{"compound": "Te3SeO8", "space_group": "Pm, monoclinic", "method": "SevenNet-0+D3(BJ) (machine-learned potential)", "remark": "doubtful: it relaxed to a cell whose proportions differ from the given one's by over 8%", "volume [Å³/atom]": 14, "experiment": "Te3SeO8 (P-1): volume = 14.64 Å³/atom (diffraction)"}
{"compound": "ordered ZnS0.5Te0.5", "space_group": "P-4m2, tetragonal", "method": "r2SCAN-L", "volume [Å³/atom]": 24}